Computed values

## SiGe (space group R-3m, no. 166)
Tersoff (force field) results
remark: without LO-TO splitting
top zone-centre optical mode: 502 1/cm
experimental value: Si0.5Ge0.5 (diamond-type random alloy, Fd-3m): highest zone-centre phonon = 490 cm⁻¹ (film, 300 K, Raman scattering)

## rock-salt LaS (space group Fm-3m, no. 225)
PBEsol results
volume: 24.4 Å^3/atom
experimental value: volume = 25.08 Å³/atom (diffraction)

## Zr2MnCoSe2 (space group R3m), -3% biaxial strain in the (0001) plane, other dimensions held
LDA results
N(E) within ~0.2 eV of E_F: 0.026 states/eV per atom

## HfZrTi2Si4 (space group Pm, no. 6)
PBEsol results
N(E) within ~0.2 eV of E_F: 0.280 states/eV per atom

## ZrNiSi2 (space group Pmn2_1, no. 31)
r2SCAN results
remark: doubtful: it includes the strain energy of another functional's geometry
E_f: -0.64 eV/atom

## alpha-SnO, (001) biaxial strain, ε = +2.4%
r2SCAN+D3(BJ) results
lattice constant a: 3.891 Å
lattice parameter c: 4.688 Å
crystal density: 6.302 g/cc
⟨d_NN⟩: 2.245 Å
shortest bond length from Sn to its first coordination sphere: 2.245 Å
largest Sn–ligand distance in the first coordination shell: 2.245 Å
experimental value: unstrained SnO (P4/nmm): density = 6.45 g/cm³ (given as specific gravity); unstrained SnO (litharge type (B10), P4/nmm): a = 3.796 Å

## InGaO3 II, under uniaxial strain of +1% in the [0001] direction
HSE06@PBE results
calculated band gap: 3.11 eV
experimental value: unstrained InGaO3 (β-Ga2O3 type, C2/m): band gap = 3.3 eV (approximate)

## SnZrO3 (space group Pm-3m)
SevenNet-0 (machine-learned potential) results
volume: 14.8 Å^3/atom